Compound & Space group & Functional & Result & measured \\
\hline
CuZn2(BC4N4)3(CN)4 & Cm & r2SCAN+rVV10 & compression modulus 21 GPa & - \\
AuCN & P6mm & r2SCAN+rVV10 & total magnetic moment per atom 0.0 Bohr magnetons per atom & - \\
BaSrCeBiO6 & P-1 & r2SCAN+rVV10 & total magnetic moment per atom 0.0 Bohr magnetons per atom & - \\
LiMgPdSb & F-43m & r2SCAN+rVV10 & atomic volume 17 A^3/atom & - \\
Cu6Al5(010) surface & Cmm2 & r2SCAN meta-GGA & E_surf 1.3 J m⁻² & - \\
InGa3O6 & Cm & HSE06 hybrid DFT & calculated Eg (direct) 3.76 eV; density 6.11 g/cm^3 & In0.5Ga1.5O3 (alloy, monoclinic beta-Ga2O3 type (dominant), C2/m): band gap 4.55 eV (film) \\
TlCaBr3 & Cmcm & HSE06 hybrid DFT & calculated electronic band gap 4.5 eV & - \\
Ta4MoC4 & I4/m & r2SCAN meta-GGA & density 13.46 g/cm^3; formation energy with respect to competing phases -11 meV/atom; energy of cohesion 8.13 eV per atom; total density of states (TDOS) at EF 0.24 per eV per atom & - \\
RhPtBeZn & F-43m & r2SCAN meta-GGA & total magnetic moment per atom 0.0 Bohr magnetons per atom & - \\
HoMgNi & Cmcm & derived from r2SCAN, and from the RPA on the lowest face (on RPBE's orbitals, with r2SCAN's relaxation) & Gb/γs with b the interatomic spacing and γs from the RPA 9.94 & - \\
Cu2VO5 & P21/c & r2SCAN+U+rVV10 & maximum magnetic moment on an individual atom 0.65 μ_B; spontaneous magnetization 0.00 T; min(E_non-FM) − EFM -7 meV per magnetic atom & - \\
La4Sn2I3 & P-3m1 & optB86b-vdW & total magnetic moment per atom 0.0 Bohr magnetons per atom & - \\